{"formula": "LaCoO3", "sg": "Pnma", "xc": "DFT (PBEsol)", "remark": "doubtful: the gap is so narrow that the bands may be crossed or inverted", "theoretical band gap E_g [eV]": 0.1, "measured": "LaCoO3 (R-3c): band gap = 0.3 eV (at an unstated temperature, by optical conductivity)"}
{"formula": "CaZn2Al2", "sg": "I4/mmm", "xc": "HSE06 hybrid DFT", "volume [A^3/atom]": 20}
{"formula": "InPt2Ti2Sb", "sg": "No. 122", "xc": "HSE12s", "theoretical max. energy gap near E_F [eV]": 1.105, "theoretical electronic gap between occupied and empty levels [eV]": 1.105}
{"formula": "TaW2Mo5", "sg": "I4/mmm", "xc": "r2SCAN meta-GGA", "lattice parameter a [Å]": 6.343, "c-axis lattice parameter [Å]": 6.339}
{"formula": "Ga3BN3P", "sg": "No. 156", "case": "neutral P monovacancy (V_{P}), 32-atom cell", "xc": "r2SCAN meta-GGA", "net spin magnetic moment per cell [Bohr magnetons]": 1, "maximum local spin moment [Bohr magnetons]": 0.153}
{"formula": "ordered W0.4Mo0.6S0.8Se1.2", "sg": "No. 8", "xc": "rVV10", "formation energy [eV/atom]": -0.7}
{"formula": "In3Rh2Hf3", "sg": "No. 189", "xc": "DFT (PBEsol)", "volume [A^3/atom]": 19}
{"formula": "Au4Ga3Sb3", "sg": "P3m1", "case": "In substituting for Au (site 3 of 4), 1 in 12", "xc": "r2SCAN meta-GGA", "ΔE_sub [eV]": 0.8}
{"formula": "Ni5Mo", "sg": "No. 216", "case": "W incorporated on the Mo sublattice (W_{Mo}), 1 in 4", "xc": "r2SCAN meta-GGA", "lattice parameter a [Å]": 6.468, "average of the 16 shortest interatomic distances from the doping site [Å]": 2.704, "atomic volume change ΔΩ/Ω_0 [%]": -0.101}
{"formula": "rock-salt silver(I) bromide", "case": "I incorporated on the Br sublattice (I_{Br}), 1 in 16", "xc": "HSE06 hybrid DFT", "theoretical max. energy gap near E_F [eV]": 1.962, "theoretical electronic gap between occupied and empty levels [eV]": 1.962, "measured": "undoped AgBr (Fm-3m): band gap = 2.68 eV"}
{"formula": "Sc8C3N", "sg": "No. 166", "case": "neutral Sc monovacancy (V_{Sc}) (next to 2 C and 1 N), 24-atom cell", "xc": "DFT (PBEsol)", "near-Fermi-level density of states (DOS, window half-width ≈ 0.4 eV) [states/eV per atom]": 0.751}
{"formula": "ordered Mg0.2Cd0.4Hg0.4S", "sg": "No. 44", "case": "neutral S interstitial (S_{i}), 30-atom cell, from the pure elements", "xc": "MACE-MPA-0 (machine-learned potential)", "formation energy E_f [eV]": 1.3}
{"formula": "CdCu2GeTe4", "sg": "No. 121", "case": "Co incorporated on the Cu sublattice (Co_{Cu}), 1 in 8", "xc": "TM", "remark": "doubtful: the moment doesn't fit the electron count, so bands are partly filled on this k-mesh", "net spin magnetic moment per cell [Bohr magnetons]": 2.371, "maximum local spin moment [Bohr magnetons]": 1.949}
{"formula": "ordered Zn0.5Cd0.5InGaSe2Te2", "sg": "No. 5", "xc": "PET-OMat-S (machine-learned potential)", "volume [A^3/atom]": 31}
{"formula": "chalcopyrite silver thiogallate", "xc": "HSE06 hybrid DFT", "theoretical max. energy gap near E_F [eV]": 2.305, "theoretical electronic gap between occupied and empty levels [eV]": 2.305, "measured": "band gap = 2.69 eV (chalcopyrite, 300 K, direct)"}
{"formula": "BiAg4Sb3O4S4", "sg": "No. 107", "xc": "OFR2", "remark": "doubtful: it includes the strain energy of another functional's geometry", "formation energy [eV/atom]": -0.6}
{"formula": "PdSnSe3", "sg": "C2/m", "case": "neutral Pd vacancy, 30-atom cell", "xc": "PBEsol+SOC", "remark": "doubtful: the moment doesn't fit the electron count, so bands are partly filled on this k-mesh", "net spin magnetic moment per cell [Bohr magnetons]": 1.776, "maximum local spin moment [Bohr magnetons]": 0.219, "largest single-atom μ_orb (magnitude) [Bohr magnetons]": 0.007}
{"formula": "NiAl3", "sg": "Pnma", "case": "Fe substituting for Al (3-fold site), 1 in 24", "xc": "r2SCAN meta-GGA", "near-Fermi-level density of states (DOS, window half-width ≈ 0.4 eV) [states/eV per atom]": 0.316, "spin polarization P close to the Fermi level [%]": -6.88, "net spin magnetic moment per cell [Bohr magnetons]": 2.649, "maximum local spin moment [Bohr magnetons]": 2.701}
{"formula": "magnesium orthovanadate", "sg": "No. 64", "case": "W incorporated on the vanadium sublattice (W_{V}), 1 in 4", "xc": "PBEsol+SOC", "net spin magnetic moment per cell [Bohr magnetons]": 0.999, "maximum local spin moment [Bohr magnetons]": 0.787, "largest single-atom μ_orb (magnitude) [Bohr magnetons]": 0.009}
{"formula": "LaHBr2", "sg": "No. 194", "xc": "HSEsol", "theoretical minimum direct band gap [eV]": 4.882}
{"formula": "SnBePAs", "sg": "No. 9", "case": "neutral As monovacancy (V_{As}), 32-atom cell, from the pure elements", "xc": "DFT (PBEsol)", "formation energy E_f [eV]": 1.9}
{"formula": "KTlS", "sg": "P21/m", "case": "(100) surface, 11.1 Å film", "xc": "HSE06 hybrid DFT", "electron affinity χ [eV]": 1.6}
{"formula": "Ga6InSb7", "sg": "No. 1", "case": "neutral Ga monovacancy (V_{Ga}) (site 1 of 6), 28-atom cell", "xc": "HSE06 hybrid DFT", "theoretical max. energy gap near E_F [eV]": 0.428, "theoretical electronic gap between occupied and empty levels [eV]": 0.000}
{"formula": "gadolinium diboride", "sg": "No. 191", "case": "(11-20) surface plane, 8.2 Å film", "xc": "HSE06 hybrid DFT", "electron work function [eV]": 2.8}
{"formula": "PdCo3", "sg": "No. 139", "xc": "TM", "near-Fermi-level density of states (DOS, window half-width ≈ 0.4 eV) [states/eV per atom]": 0.953, "spin polarization P close to the Fermi level [%]": -70.19, "maximum local spin moment [Bohr magnetons]": 1.876}
{"formula": "Au2Nb", "sg": "No. 191", "case": "Ga incorporated on the Nb sublattice (Ga_{Nb}), 1 in 9", "xc": "DFT (PBEsol)", "near-Fermi-level density of states (DOS, window half-width ≈ 0.4 eV) [states/eV per atom]": 0.447}
{"formula": "VNbP", "sg": "No. 157", "case": "neutral Nb-on-vanadium antisite (Nb_{V}), 27-atom cell", "xc": "r2SCAN meta-GGA", "near-Fermi-level density of states (DOS, window half-width ≈ 0.4 eV) [states/eV per atom]": 0.582}
{"formula": "Cu6Ca2P5", "sg": "No. 139", "case": "neutral P monovacancy (V_{P}) (site 3 of 3), 26-atom cell", "xc": "DFT-LDA", "near-Fermi-level density of states (DOS, window half-width ≈ 0.4 eV) [states/eV per atom]": 0.223}
{"formula": "Al3In3As4Sb2", "sg": "No. 8", "case": "neutral Sb interstitial (Sb_{i}), 36-atom cell, from the pure elements", "xc": "PET-OMAD-S (machine-learned potential)", "formation energy E_f [eV]": 2.6}
{"formula": "Al2CuTi3", "sg": "No. 10", "case": "neutral Al monovacancy (V_{Al}) (site 2 of 3), 24-atom cell", "xc": "r2SCAN+D3(BJ)-ATM", "near-Fermi-level density of states (DOS, window half-width ≈ 0.4 eV) [states/eV per atom]": 0.985}
{"formula": "Sc2IrCoGa4", "sg": "Amm2", "case": "(010) surface, 8.1 Å film", "xc": "DFT (PBEsol)", "near-Fermi-level density of states (DOS, window half-width ≈ 0.2 eV) [states/eV per atom]": 0.739}
{"formula": "W2Ta5Ti5", "sg": "No. 12", "case": "neutral W-on-Ta antisite (W_{Ta}) (site 3 of 3), 36-atom cell", "xc": "r2SCAN+SOC", "near-Fermi-level density of states (DOS, window half-width ≈ 0.4 eV) [states/eV per atom]": 1.245}